Calculated properties

r2SCAN meta-GGA predicts that RhGa2 (Fm-3m) has a mean atomic volume of 16.6 Å³ per atom.

r2SCAN meta-GGA predicts that In3Mg2Y (Cmmm) has a mean atomic volume of 23.6 Å³ per atom.

r²SCAN+U gives Co3P6O20 (C2221) a mean atomic volume of 14.0 Å³ per atom.

r²SCAN+rVV10 gives Li4CdIn3 (P-4m2) a mean atomic volume of 19.0 Å³ per atom.

DFT (PBEsol) predicts that Sc4Ga2O (I4/mmm) has a mean atomic volume of 18.0 Å³ per atom.

r²SCAN+rVV10 gives ScGaO3 (Pna21) a mean atomic volume of 11.2 Å³ per atom.

r2SCAN meta-GGA gives Cd6Nd (P4/mmm) a mean atomic volume of 24.7 Å³ per atom.

optB86b-vdW predicts that Ge2Se3 (P21/c) has a mean atomic volume of 26.1 Å³ per atom.

r²SCAN+rVV10 predicts that In2SnBi2 (C2/m) has a mean atomic volume of 29.1 Å³ per atom.

r²SCAN+rVV10 gives Te4O9 (R-3) a mean atomic volume of 14.0 Å³ per atom. Measurements on it find a volume of 13.97 Å³/atom (diffraction).

r²SCAN+U predicts that ZnMnSi2O6 (P21/c) has a mean atomic volume of 11.0 Å³ per atom.

r²SCAN+rVV10 predicts that 1T-SnSe2 (P-3m1) has a mean atomic volume of 26.3 Å³ per atom. In the lab, it shows a volume of 25.74 Å³/atom (diffraction).

r2SCAN meta-GGA predicts that Ni5SrP2 (R-3m) has a mean atomic volume of 13.9 Å³ per atom.

r2SCAN meta-GGA gives InZn2NaTe4 (I-42m) a mean atomic volume of 33.0 Å³ per atom.

r²SCAN+rVV10 gives SnAlAgS4 (Imma) a mean atomic volume of 20.4 Å³ per atom.

r2SCAN meta-GGA gives NbTaB2 (Amm2) a mean atomic volume of 11.3 Å³ per atom.